DFT results

Compound & Symmetry & System & Functional & Remark & Calculated lowest direct bandgap [eV] & measured \\
\hline
WMoS$_{4}$ & Cmm2, No. 35 & - & HSE06+D3(BJ) & - & 2.179 & WMoS4 (alloy, P63/mmc): smallest direct gap 1.85 eV (photoluminescence) \\
CuAsSe$_{2}$ & Pnma, No. 62 & - & optB86b-vdW & - & 0.270 & - \\
PbGeI4 & C2/m & sheet, 2 layers & HISS+SOC & - & 2.692 & - \\
PdGeSe$_{4}$ & P2/m, No. 10 & free-standing 2D crystal, 1L & r2SCAN+D3(BJ) & - & 0.965 & - \\
Cd$_{3}$HgSeTe$_{3}$ & Cm, No. 8 & - & PBEsol & doubtful: the gap is so narrow that the bands may be crossed or inverted & 0.025 & - \\
Ga4AlSb5 & I-4 & (100) surface, 19.4 Å film & HSE06 & - & 1.276 & Al0.2Ga0.8Sb (alloy, F-43m): band gap 0.94 eV (300 K, cast ingot, p-type 8.6e17 to 2.8e18 cm-3, optical) \\
Mo2SSe2Te & Cm & sheet, 4 layers & HISS & - & 1.217 & - \\
Na$_{5}$BrI$_{4}$ & I4/mmm, No. 139 & (001)-oriented surface, t$_{film}$ = 15.8 Å & HSE06 & - & 4.753 & - \\